Calculated properties

At the r2SCAN+SOC level, a sheet of NbS2 shows a density of electronic states g(E) within roughly 0.4 eV on either side of the Fermi level of 0.677 states/eV per atom.

At the DFT-LDA level, L12 ScIr3 shows a density of electronic states g(E) within roughly 0.2 eV on either side of the Fermi level of 1.012 states/eV per atom and a mean carrier speed at the Fermi energy of 4.082 10⁵ m/s.

According to MACE-MPA-0 (machine-learned potential), the (110) orthorhombic MnFeNi2 surface [Pmmm, no. 47] (8.1 Å film) (remark: not the ground state) has a surface formation energy of 2.0 J/m^2.

At the HSE06@PBE level, InGaSe2 [R3m] shows a calculated min. direct gap of 0.962 eV.

According to DFT (PBEsol), an arsenic dopant on a silicon site (next to 4 Co and 6 Ni) in orthorhombic CoNi3Si2 [Pmc2_1, no. 26] (1 in 8) has a ΔE_sub of 1.2 eV.

At the DFT-LDA level, the (100) surface of ZrTiSi2 [Pmn21] (7.5 Å film) shows a surface formation energy of 2.2 J/m^2.

According to PET-MAD-S 1.6 (machine-learned potential), ZrWN2O2 [Pc] has a lowest Γ-point phonon frequency excluding acoustic modes (imaginary reported as negative) of 124.4 cm^-1.

At the WC level, the (100) surface of NiSi [Pmmn] (10.4 Å film) (remark: doubtful: it includes the strain energy of another functional's geometry) shows a surface formation energy of 1.7 J/m^2.

At the DFT-LDA level, the (001) monoclinic Cu5Zn2 surface [C2/m, no. 12] (11.6 Å film) (remark: doubtful: it includes the strain energy of another functional's geometry) shows a surface formation energy of 2.4 J/m^2.

According to WC, Ga substituting for Si (site 1 of 3) in SiO2 [C2] (1 in 8) has a M_tot per cell of 1 Bohr magnetons and a highest spin magnetic moment among all atomic sites of 0.279 Bohr magnetons.

According to r2SCAN meta-GGA, a neutral In-on-Sc antisite in ScZnInO4 [R3m] (under +3% of biaxial strain in the (0001) plane, 28-atom cell, from the pure elements) (remark: doubtful: it includes the strain energy of another functional's geometry) has an E_form of 4.9 eV.

In experiments on bulk MgGeO3 (Pbca), the optical gap is 5.68 eV (polycrystal, 295 K, diffuse reflectance). At the HSE06@PBE level, the (11-20) ilmenite-type magnesium metagermanate surface (7.4 Å film) shows a calculated band-gap energy of 4.5 eV.